| crystal | space group | method | remark | calculated band gap [eV] | lab value |
|---|---|---|---|---|---|
| NaGaO2 | R-3m | DFT (PBEsol) | - | 3.21 | - |
| monoclinic Cd4PCl5 | C2/m, no. 12 | HSE06 hybrid DFT | - | 0.89 | - |
| matlockite (lead fluorochloride) | P4/nmm, no. 129 | DD-r2SCANH with spin-orbit coupling | - | 5.03 | optical gap 4.59 eV (single crystal, transmission edge) |
| orthorhombic PbRb2Te2 | Pnma, no. 62 | r2SCAN+rVV10 | - | 1.11 | - |
| orthorhombic TaO5As | Pnma, no. 62 | r2SCAN meta-GGA | - | 3.69 | - |
| tetragonal SnHgTl2S4 | I-42m, no. 121 | HSE06 hybrid DFT | - | 1.50 | - |
| tetragonal BeNi2DySi | I4mm, no. 107 | r2SCAN meta-GGA | 4f levels left out | 0.00 | - |
| monoclinic PbAsF9 | C2/c, no. 15 | HSE06 hybrid DFT | - | 3.09 | - |